{"compound": "intermetallic Cu2Co2PtNi", "space_group": "P4/mmm", "system": "(001) plane strained biaxially by +1%, remaining dimensions unchanged", "method": "DFT-PBEsol", "net magnetic moment [μB/atom]": 0.68}
{"compound": "alpha-strontium disilicide", "method": "PET-OMAD-S (machine-learned potential)", "shear modulus (Hill average) [GPa]": 30.91, "Young's modulus (Hill average) [GPa]": 78.78, "elastic constant C11 [GPa]": 83.87, "elastic constant C12 [GPa]": 45.30, "elastic constant C44 [GPa]": 42.41, "Poisson's ratio (Hill average)": 0.274}
{"compound": "Li2ScBS4", "space_group": "I-4", "method": "DFT-r2SCAN", "hole mass (harmonic mean over directions) [m_e]": 2.188}
{"compound": "Mo4RuAlN2 (molybdenum ruthenium aluminum nitride)", "space_group": "P-6m2", "system": "lattice parameters set to Ti4RuAlN2 values", "method": "HISS", "theoretical band gap [eV]": 0.00}
{"compound": "In3PAs2", "space_group": "P3m1", "method": "DFT-PBEsol", "remark": "doubtful", "mean lattice thermal conductivity at 300 K [W/(m K)]": 22.91, "lattice thermal conductivity across the c axis at 300 K [W/(m K)]": 23.25, "lattice thermal conductivity along the c axis at 300 K [W/(m K)]": 22.23, "mean lattice thermal conductivity at 300 K with a single isotope of each element [W/(m K)]": 22.96}
{"compound": "CdCu2Zn2Se5", "space_group": "R3m", "method": "SevenNet-l3i5 (machine-learned potential)", "volume [Å³/atom]": 23.5}
{"compound": "TiVSi (titanium vanadium silicide)", "space_group": "P4/nmm", "method": "MACE-MPA-0 (machine-learned potential)", "remark": "without LO-TO splitting", "highest zone-center phonon frequency [cm-1]": 375}
{"compound": "ordered SnHgS0.5TeSe0.5", "space_group": "Pm", "method": "DFT-HSE06", "density of states within about 0.2 eV of the Fermi level [states/eV per atom]": 0.266}
{"compound": "In3Ga3Sb2P4", "space_group": "Cm", "system": "+1.6% (001) biaxial strain", "method": "CHGNet 0.3.0+D3(BJ) (machine-learned potential)", "lowest optical phonon at the zone centre (negative if imaginary) [cm⁻¹]": 15.52}
{"compound": "Pb6S5 (lead sulfide)", "space_group": "C2/m", "system": "(001) plane strained biaxially by +2%, remaining dimensions unchanged", "method": "DFT-PBEsol", "remark": "without LO-TO splitting", "highest zone-center phonon frequency [cm-1]": 218}
{"compound": "γ′-tetracobalt nitride", "method": "DFT-PBEsol", "density of states within about 0.4 eV of the Fermi level [states/eV per atom]": 1.207, "spin polarisation near the Fermi level [%]": -70.29, "largest spin moment on one atom [μB]": 1.925, "measured": "Co4N (Pm-3m): ordered moment = 1.48 μB (film, for Co, 300 K, XMCD)"}
{"compound": "Cu3Au-type Ni3In", "system": "+2% axial strain in the [110] direction", "method": "DFT-HSE06", "theoretical band gap [eV]": 0.00, "measured": "unstrained Ni3In (P63/mmc): band gap = 0 eV (a metal, no gap)"}
{"compound": "MgZnO2", "space_group": "P4/nmm", "system": "-3% biaxial strain in the (001) plane, other dimensions held", "method": "WC", "theoretical smallest direct gap [eV]": 3.473, "measured": "MgZnO2 (alloy, P63mc): band gap = 4.5 eV (film)"}
{"compound": "Rb4HClBr2", "space_group": "P2/m", "method": "DFT-HSE06", "bulk modulus [GPa]": 13}
{"compound": "calcium indium oxide", "space_group": "Cmcm", "system": "+1.5% (100) biaxial strain", "method": "DFT-HSE06", "theoretical band gap [eV]": 3.09, "measured": "unstrained CaIn2O4 (orthorhombic, Pnma): band gap = 3.88 eV (powder, diffuse reflectance)"}
{"compound": "Pb4SnS3Se2", "space_group": "Imm2", "system": "-3% (100) biaxial strain", "method": "DFT-r2SCAN", "theoretical band gap [eV]": 0.00}
{"compound": "MgVO3 (magnesium vanadium oxide)", "space_group": "Cmcm", "system": "-1% axial strain in the [001] direction", "method": "PBEsol+DMFT", "largest lasting moment of a d shell in the paramagnet [μB]": 1.011, "largest instantaneous moment of a d shell [μB]": 1.585}
{"compound": "W6GeSi", "space_group": "Pm-3", "method": "DFT-HSE06", "formation energy [eV/atom]": 0.07}
{"compound": "BaMgO2 (barium magnesium oxide)", "space_group": "P4/nmm", "method": "DD-RSH-CAM", "theoretical smallest direct gap [eV]": 5.722}
{"compound": "LiCd2InSe2S2", "space_group": "Fmm2", "method": "DFT-r2SCAN", "volume [Å³/atom]": 25.8}
{"compound": "InGaAl2P2Sb2", "space_group": "P2", "system": "-1.2% biaxial strain in the (001) plane", "method": "PET-OMat-S (machine-learned potential)", "lowest optical phonon at the zone centre (negative if imaginary) [cm⁻¹]": 52.64}
{"compound": "intermetallic TaMo2W3", "space_group": "P4/mmm", "method": "DFT-PBEsol", "lowest optical phonon at the zone centre (negative if imaginary) [cm⁻¹]": 92.24, "resistivity from phonons at 300 K (in the basal plane) [μΩ cm]": 4.989, "resistivity from phonons at 300 K (along c) [μΩ cm]": 5.434, "electron-phonon coupling constant λ": 0.251, "electrons' mean free path at 300 K [nm]": 18.72}
{"compound": "Lu2OSeF2", "space_group": "R-3m", "method": "DFT-PBEsol", "lowest optical phonon at the zone centre (negative if imaginary) [cm⁻¹]": 53.80, "mean electronic relative permittivity": 5.114, "long-wavelength refractive index (mean over directions)": 2.261, "birefringence (extraordinary less ordinary index)": -0.092}
{"compound": "ZnCd3Te4", "space_group": "Pmm2", "method": "AM05", "mean electron effective mass [m_e]": 0.07}
{"compound": "CsKLiInCl6", "space_group": "P3m1", "method": "DFT-PBEsol", "mean electronic relative permittivity": 2.891, "long-wavelength refractive index (mean over directions)": 1.700, "birefringence (extraordinary less ordinary index)": 0.003}
{"compound": "YSc2S3 (yttrium scandium sulfide)", "space_group": "P-3m1", "method": "DFT-r2SCAN", "density of states within about 0.2 eV of the Fermi level [states/eV per atom]": 0.484, "Drude plasma energy (mean over directions) [eV]": 6.191, "Drude plasma energy (in the basal plane) [eV]": 6.082, "Drude plasma energy (along c) [eV]": 6.403, "resistivity times mean free path, ρλ (mean over directions) [10⁻¹⁶ Ω m²]": 9.951, "resistivity times mean free path, ρλ (in the basal plane) [10⁻¹⁶ Ω m²]": 10.17}
{"compound": "Pt", "space_group": "Fm-3m", "system": "+2% uniaxial strain along [001]", "method": "DFT-HSE06", "density of states within about 0.2 eV of the Fermi level [states/eV per atom]": 1.398, "mean Fermi velocity [10⁵ m/s]": 5.039, "energy relative to the unstrained cell [meV/atom]": 1.242, "uniaxial stress, positive in tension [GPa]": 1.758}
{"compound": "ordered MgSiP0.5Sb0.5As", "space_group": "C2", "method": "DFT-PBEsol", "theoretical band gap [eV]": 0.83}
{"compound": "MnCo2Al", "space_group": "Fm-3m", "system": "-0.8% biaxial strain in the (001) plane", "method": "DFT-r2SCAN", "remark": "without LO-TO splitting", "highest zone-center phonon frequency [cm-1]": 362}
{"compound": "ordered Ga0.5Al0.5As0.5Sb0.5", "space_group": "P3m1", "method": "AM05", "remark": "doubtful: the gap is so narrow that the bands may be inverted", "hole mass (harmonic mean over directions) [m_e]": 0.126}
{"compound": "In2HfN3 (indium hafnium nitride)", "space_group": "P-3m1", "method": "DFT-PBEsol", "remark": "doubtful: two programs disagree under PBEsol", "bulk modulus [GPa]": 109}
{"compound": "ordered In0.25Ga0.5Al0.25As", "space_group": "R3m", "method": "GFN1-xTB (tight binding)", "volume [Å³/atom]": 23.8}